DFT results

crystal	symmetry	case	expt.	functional	remark	result
OSe3Te	P1, #1	F-for-O substitution, Wyckoff position 1a at (0.77, 0.61, 0.89), chemical potentials most favourable to the defect	-	r²SCAN+rVV10 with HSE06 band edges	further charges may be stable	formation energy with Fermi level in mid gap 0.28 eV
CeMgPt	P-62m, #189	-	-	r2SCAN meta-GGA	-	width of hyperbolic range 0.00 eV
Ba4SrTe5	R-3m, #166	hole transport	-	HSE06 + SOC	-	highest power factor over relaxation time (300 K) 5.6 ×10¹⁰ W/(m K² s); highest power factor over relaxation time (600 K) 14 ×10¹⁰ W/(m K² s); highest power factor over relaxation time (900 K) 29 ×10¹⁰ W/(m K² s)
F-43m BN(100) on P-4m2 AlGaAs2(001) [zincblende (100)]	-	-	-	r²SCAN+rVV10	-	shortest distance across 1.81 Å
Hf2Co3Cu4	Fmmm	-	-	r²SCAN + SOC	-	orbital moments (spins along c, Hf) 0.011 μB; orbital moments (spins along a, Hf) -0.009 μB
Ba3EuI8	I4/mmm, #139	-	-	r²SCAN+U	-	Curie Weiss temperature -0.30 K
BaF4Zn	Cmc2_1, #36	Li-for-Zn substitution, optimal growth conditions for forming the defect	-	r²SCAN with HSE06 band edges	further charges may be stable	formation energy with Fermi level at valence band top (charge 0) 0.48 eV
Ti3VMn2	P4/mmm	-	-	r2SCAN meta-GGA	-	field gradient Vzz (V) 2.73 ×10²¹ V/m²; field gradient's asymmetry (V) 0.31; quadrupole coupling size (V) 3.44 MHz; highest NQR line (V) 0.729 MHz; field gradient Vzz (Mn) -1.58 ×10²¹ V/m²; field gradient's asymmetry (Mn) 0.07
beta-B2O3	Cmc21	C on O's site, site 8b at 0.21 0.13 0.35	-	r²SCAN with HSE06 band edges	further charges may be stable	transition level above valence band (+4/0) 1.46 eV; transition level below conduction band (+4/0) 9.18 eV
AgF2Ni	R-3m, #166	-	-	r²SCAN+U+rVV10	-	daylight through a 10 nm film 84 %
FeNbNiRh	Pmmm, #47	-	-	r²SCAN + SOC	-	orbital moments (spins along a, Fe) 0.055 μB; orbital moments (spins along a, Rh) 0.010 μB
AuGa2Ti2	P4/mbm, #127	-	-	r2SCAN meta-GGA	-	quadrupole coupling size (Au) 22.1 MHz; highest NQR line (Au) 11.0 MHz
Mn2Ni5Sn	Pbam, #55	-	-	r²SCAN + SOC	-	orbital moments (spins along c, Mn) 0.015 μB; orbital moments (spins along a, Mn) 0.017 μB
Ir2SrTaTi	I-4m2, #119	-	-	r2SCAN meta-GGA	-	field gradient Vzz (Ir) -26.1 ×10²¹ V/m²; field gradient's asymmetry (Ir) 0.25; quadrupole coupling size (Ir) 514 MHz; highest NQR line (Ir) 260 MHz
CaMg3GeN4	Cm	Ge vacancy	-	r²SCAN with HSE06 band edges	-	unpaired electrons (charge -2) 2
Co2MnSc3	P4/mmm, #123	-	-	r2SCAN meta-GGA	-	states at the Fermi level 0.42 per eV per atom
CuTe/SiGe (001) metal-semiconductor junction	-	-	-	r²SCAN with HSE06 band edges	this method failed its lab check	electron barrier 0.30 eV; hole barrier 0.74 eV
BaW2TeO9	P21	W on Te's site	-	r²SCAN with HSE06 band edges	-	transition level above valence band (+2/+1) 3.41 eV; transition level below conduction band (+2/+1) 1.20 eV; transition level above valence band (+1/0) 3.70 eV; transition level below conduction band (+1/0) 0.91 eV; transition level above valence band (0/-1) 3.95 eV; transition level below conduction band (0/-1) 0.66 eV
K3NpSb3Se8	R-3m, #166	-	-	r²SCAN+rVV10	-	volume 30.7 Å³ per atom
tetragonal scheelite BiO4V	-	interstitial vanadium	-	r²SCAN with HSE06 band edges	-	zero phonon line (electron capture at charge +5) 1.70 eV; relaxation energy (electron capture at charge +5) 0.64 eV; mean phonon energy (electron capture at charge +5) 66 meV; emission peak if radiative (electron capture at charge +5) 1.06 eV; emission width at 300 K (electron capture at charge +5) 0.52 eV
IrMnRuV	F-43m, #216	-	-	r²SCAN + SOC	-	orbital moments (spins along [1 −1 1], Mn) 0.030 μB; orbital moments (spins along [1 −1 1], Ru) 0.011 μB; orbital moments (spins along [1 −1 1], Ir) 0.020 μB; orbital moments (spins along [110], V) 0.011 μB; orbital moments (spins along [110], Mn) 0.032 μB
PrInO3	Pnma	Pr vacancy	-	r²SCAN with HSE06 band edges	4f levels left out	transition level above valence band (+1/-2) 1.19 eV; transition level below conduction band (+1/-2) 3.02 eV; transition level above valence band (-2/-3) 1.61 eV; transition level below conduction band (-2/-3) 2.59 eV
pyrite-type O2Sn	Pa-3, #205	Sb-for-Sn substitution, optimal growth conditions for forming the defect	-	r²SCAN with HSE06 band edges	further charges may be stable	formation energy with Fermi level at valence band top (charge 0) 0.06 eV
Cu2NiSn	Fm-3m	-	Cu2NiSn (alloy, Fm-3m): formation enthalpy -56.39 kJ/mol, or -0.1461 eV/atom (298 K, tin solution drop calorimetry)	MS2	-	formation energy 0.03 eV per atom
CaFeO12P3Sn	R3c, #161	temperature: 300 K	-	r²SCAN+U	-	frequency below which heat is carried (90%) 169 cm-1
Ag2CrPd5	I4/mmm, #139	-	-	r²SCAN + SOC	-	orbital moments (spins along c, Cr) 0.008 μB; orbital moments (spins along [1 −1 0], Cr) 0.015 μB
BaO8P2Zn2	P2_1/c, #14	Mn-for-Zn substitution, 4e (0.43, 0.07, 0.71), under optimal growth conditions for forming this defect	-	r²SCAN with HSE06 band edges	-	formation energy with Fermi level in mid gap 0.14 eV
AlCo2Ge	P4/mmm, #123	-	-	r²SCAN + SOC	-	orbital moments (spins along c, Co) 0.021 μB
F6Rb2Th	P-62m, #189	hole transport	-	HSE06 + SOC	The holes are so heavy that they may hop rather than move in bands, which the calculation assumes	highest power factor over relaxation time (300 K) 7.1 ×10¹⁰ W/(m K² s); highest power factor over relaxation time (600 K) 8.6 ×10¹⁰ W/(m K² s); highest power factor over relaxation time (900 K) 9.5 ×10¹⁰ W/(m K² s)
IrLaSb	P-62m, #189	-	-	r2SCAN meta-GGA	-	field gradient's asymmetry (La) 0.26
Pb4ZrTi3O12	I4mm	Al on Ti's site, site 4b at 0 0.5 0.27, in the growth that favours it most	-	r²SCAN with HSE06 band edges	further charges may be stable	formation energy with Fermi level at valence band top (charge 0) 1.60 eV
Au2La2Pd15	R-3m, #166	-	-	r2SCAN meta-GGA	-	quadrupole coupling size (Au) 137 MHz; highest NQR line (Au) 68.5 MHz